Computed values

When the (100) surface of MgZn2Te3 (Imm2) (8.7 Å film) is calculated with WC, the computed minimum direct band gap is 2.054 eV.
We ran GGA-PBE on Mn3Cd2ZnTe6 (P312) (remark: not the ground state) and found that its volume per atom is 26.1 Å^3/atom.
As measured, BN (cubic, F-43m) has an electron affinity of -0.3 eV. We ran HSE06@PBE on a 2D slab of rhombohedral boron nitride (number of layers: 2) (remark: doubtful) and found that its EA is 0.96 eV.
We ran PBE+D4 on the (11-20) surface of BaCa2S3 (P-3m1) (6.2 Å film) and found that its ionization potential (IP) is 3.85 eV.
When AlAg (10-10) (P-3m1) (t_film = 10.3 Å) is calculated with EAM (force field), the surface energy is 0.99 J/m2.
We ran LDA on Re substituting for W (site 3 of 3) in W3MoSSe7 (P3m1) (1 in 9) and found that its computed largest spacing between adjacent energy levels near the Fermi level is 0.578 eV and its computed highest occupied to lowest unoccupied eigenvalue gap is 0.000 eV.
We ran GGA-PBEsol on Hf3Zr2TiN6 (C2/m) and found that its length of lattice vector a is 10.01 angstrom, its cell length b is 4.473 angstrom, its cell parameter along the c axis is 6.341 angstrom, its crystal density is 10.48 g cm⁻³, its mean distance to the closest neighbouring atom is 2.211 angstrom and its conventional unit cell angle β is 108.4 degrees.
We ran MACE-MPA-0 (machine-learned potential) on Hf2BO (R-3m) and found that its volume per atom is 13.2 Å^3/atom.
When Hf3P2SeS2 (Amm2) is calculated with GGA-PBE, the heat of formation is -1.06 eV/atom.
Experimentally, bulk AgInO2 (R-3m) has an optical gap of 1.9 eV (optical onset). When the (11-20) surface of delafossite AgInO2 (R-3m) (8.2 Å film) is calculated with vdW-DF-cx, the computed Eg is 0.51 eV.
When AlGaB2N4 (010) (Cm) (t_film = 7.1 Å) is calculated with GGA-PBEsol, the ionization potential (IP) is 5.31 eV.
We ran r²SCAN on neutral interstitial H in Cd2GeSiO6 (R3) (supercell size: 40 atoms) and found that its largest displacement magnitude among host-lattice atoms is 0.731 angstrom.
When a Hg-on-Ga substitution (next to 1 Ga and 3 Se) in Ga3InTe2Se2 (P3m1) (1-in-12 replacement) is calculated with PBE+D3(BJ) (remark: doubtful), the substitution energy E_sub is 0.86 eV.
When a N-on-S substitution in Zn2Mg2SSe3 (P3m1) (1-in-4 replacement) is calculated with SevenNet-l3i5 (machine-learned potential), the substitution energy E_sub is 2.70 eV.
When AlGaAsSb (P3m1) is calculated with PET-MAD-S 1.6+D3(BJ) (machine-learned potential), the volume per atom is 25.5 Å^3/atom.
When a neutral N vacancy in rock-salt HfN (Fm-3m) (32-atom cell) is calculated with GGA-PBE, the density of electronic states g(E) within roughly 0.4 eV on either side of the Fermi level is 0.328 states/eV per atom.
Experiment gives Al2O3 (phase not stated) a mean surface energy of 0.905 J/m² (polycrystal). When the (001) surface of θ-Al2O3 (C2/m) (5.5 Å film) is calculated with GGA-PBE, the surface energy is 0.91 J/m2.
When Ru6ThLaB4 (P6/mmm) is calculated with r²SCAN, the density of electronic states g(E) within roughly 0.4 eV on either side of the Fermi level is 0.643 states/eV per atom, the isotropic shear modulus μ (Hill approximation) is 103.7 GPa, the Young's modulus (Voigt–Reuss–Hill average) is 270.6 GPa, the stiffness matrix element C11 is 393.0 GPa, the stiffness matrix element C12 is 177.4 GPa and the stiffness matrix element C13 is 143.0 GPa.
When VScNO (11-20) (R3m) (t_film = 7.5 Å) is calculated with PET-OMAD-S (machine-learned potential), the surface energy is 2.05 J/m2.
We ran RPBE on a neutral Co vacancy in Co2CaAs2 (I4/mmm) (relative to the pure elements, supercell of 25 atoms) (remark: doubtful: it includes the strain energy of another functional's geometry) and found that its energy of formation is -0.12 eV.
We ran r²SCAN+rVV10 on WSSe (Imm2) and found that its direction-averaged hole mass mh (harmonic mean) is 0.702 m_e.
When the (100) surface of Sc3Al2N5 (C2/m) (8.8 Å film) is calculated with r²SCAN, the EA is 2.85 eV.
We ran r²SCAN on a neutral Al interstitial in Mg2AlIn (P2/m) (32-atom cell) and found that its density of electronic states g(E) within roughly 0.4 eV on either side of the Fermi level is 0.363 states/eV per atom.
When PtTiSi2 (Pmc21) is calculated with optB86b-vdW (remark: doubtful: it includes the strain energy of another functional's geometry), the heat of formation is -0.57 eV/atom.